crystal & symmetry & case & experiment & theory & remark & result \\
\hline
monoclinic ZrO$_{2}$ & P2$_{1}$/c, #14 & - & volume 11.73 Å³/atom (298 K, diffraction) & PET-OMat-S (machine-learned potential) & - & volume 12 Å³/atom \\
TlPbI$_{3}$ & Pm$\bar{3}$m, #221 & at 2 GPa & TlPbI3 (Cmcm) at ambient pressure: band gap 2.25 eV (single crystal) & GW (G0W0 from PBE) & - & calculated band gap 1.7 eV \\
Mg$_{5}$CdO$_{6}$ & Cmmm, #65 & - & - & BLYP & - & calculated smallest direct gap 3.559 eV \\
Ti2TaCu3 & P3m1 & at 15 GPa & - & PBEsol & - & volume 13 Å³/atom \\
Nb$_{8}$C$_{5}$N & Cmmm, #65 & -1.5% biaxial strain in the (010) plane & - & PBE & - & density of states within about 0.4 eV of the Fermi level 0.412 states/eV per atom \\
orthorhombic tridymite (SiO$_{2}$) & C222$_{1}$, #20 & +0.8% uniaxial strain along [100] & - & SevenNet-l3i5+D3(BJ) (machine-learned potential) & - & energy relative to the unstrained cell 0.166 meV/atom; uniaxial stress, positive in tension 0.446 GPa \\
rock-salt InN & Fm$\bar{3}$m, #225 & +1.5% biaxial strain in the (001) plane & InN (F-43m): highest zone-centre phonon 457 cm⁻¹ (film, Raman scattering) & RPBE & without LO-TO splitting & highest zone-center phonon 281 cm-1 \\
Ga$_{4}$Te$_{2}$SeS & - & 2D form, +2% uniaxial strain along a shortest lattice vector, other dimensions held & - & PBEsol & - & mean distance to the nearest neighbour 2.463 Å; height between the outermost atoms 5.135 Å; shortest distance from Te to its first shell of neighbours 2.638 Å; longest distance from Te to its first shell of neighbours 2.668 Å \\
GaVSi$_{2}$ & R3m, #160 & - & - & rev-vdW-DF2 & - & density 4.943 g/cm³; mean distance to the nearest neighbour 2.543 Å; lattice constant a 2.954 Å; lattice constant c 23.58 Å; mean distance from the Si site to its first shell of neighbours 2.737 Å \\
Mg$_{3}$ZnO$_{4}$ & P4/mmm, #123 & -2.4% uniaxial strain along [001] & - & vdW-DF-cx & - & calculated smallest direct gap 3.557 eV \\
W$_{3}$Hf$_{2}$Si$_{10}$ & C2/m, #12 & - & - & PBEsol & - & density of states within about 0.4 eV of the Fermi level 0.270 states/eV per atom \\
rock-salt AlSb & Fm$\bar{3}$m, #225 & - & AlSb (F-43m): bulk modulus 58.2 GPa & PET-MAD-S 1.6 (machine-learned potential) & - & bulk modulus 57 GPa \\
SnSeTe & P3m1 & - & - & rev-vdW-DF2 & - & density of states within about 0.2 eV of the Fermi level 0.554 states/eV per atom; mean Fermi velocity 7.213 10⁵ m/s \\
Pb$_{2}$SiO$_{4}$ & I4/mmm, #139 & - & - & SevenNet-l3i5 (machine-learned potential) & doubtful: the cell is unstable against strain in DFT & elastic constant C11 138.5 GPa; elastic constant C12 70.21 GPa; elastic constant C13 34.33 GPa; elastic constant C33 45.35 GPa; elastic constant C44 -31.16 GPa \\
ScBN$_{2}$ & P4/mmm, #123 & - & - & PBE & - & density 3.717 g/cm³; mean distance to the nearest neighbour 2.105 Å; lattice constant a 2.977 Å; lattice constant c 4.223 Å; mean distance from the B site to its 6 nearest neighbours 2.107 Å \\
TiNi$_{15}$Al$_{4}$ & P4/mmm, #123 & - & - & PBE & - & lattice constant a 3.572 Å; lattice constant c 17.75 Å \\
Ti3GeO8 & Cmmm & - & - & GLLB-SC & - & calculated band gap 3.4 eV \\
LuRuB & P$\bar{6}$2m, #189 & - & - & PET-MAD-S 1.6 (machine-learned potential) & - & volume 14 Å³/atom \\
ScTaO$_{4}$ & Cmc2$_{1}$, #36 & - & - & PBE & - & electron effective mass 2.07 m_e \\
NiAs-type AlP & P63/mmc & +1% biaxial strain in the (0001) plane, other dimensions held & unstrained AlP (phase not stated): band gap 2.5 eV (indirect, at low temperature) & PBEsol & - & calculated band gap 0.0 eV \\
CuBr & Pa$\bar{3}$, #205 & at 2 GPa & CuBr (F-43m) at ambient pressure: highest zone-centre phonon 138 cm⁻¹ (single crystal, 80 K, Raman) & GFN1-xTB (tight binding) & without LO-TO splitting & highest zone-center phonon 203 cm-1 \\
corundum-type In2O3 & R-3c & - & - & LDA & doubtful: it includes the strain energy of another functional's geometry & energy relative to the Ia-3 structure 23.38 meV/atom \\
SnSSe & - & sheet & - & HSEsol & doubtful & electron affinity 5.7 eV \\
Tl$_{2}$Zn$_{3}$N$_{2}$Te & P6/mmm, #191 & - & - & LDA & - & density 6.579 g/cm³; mean distance to the nearest neighbour 2.286 Å; lattice constant a 6.133 Å; lattice constant c 5.893 Å; mean distance from the Tl site to its 14 nearest neighbours 3.412 Å \\